Computed values

HSE06@PBE run on AgLiClBr (P3m1), +1% biaxial strain in the (10-10) plane finished: theoretical energy band gap = 3.36 eV
DFT-LDA run on tetragonal NaLaTi2O6 (No. 123), in the unit cell of NaLaZr2O6 finished: theoretical energy band gap = 1.51 eV
PW91 run on B20 CoGe finished: volume = 12.6 Å3/atom
r²SCAN run on tetragonal ordered Mo0.5W0.5O3 (No. 123) (remark: doubtful) finished: hole effective mass m_h* harmonically averaged over directions = 1.826 m_e
GGA-PBE run on trigonal HfGeSi2O8 (No. 156) finished: hole effective mass m_h* harmonically averaged over directions = 1.742 m_e
MACE-MPA-0 (machine-learned potential) run on monoclinic TaVMoO8 (No. 8), under an applied pressure of 10 GPa finished: volume = 13.0 Å3/atom
GGA-PBE run on tetragonal Pb6SnSe7 (No. 139) finished: E_f = -0.55 eV atom⁻¹
GW (G0W0@PBE) run on stishovite (SiO2) (P42/mnm) finished: theoretical energy band gap = 7.77 eV; vs experiment: optical gap = 8.75 eV (single crystal, 290 K, optical absorption threshold)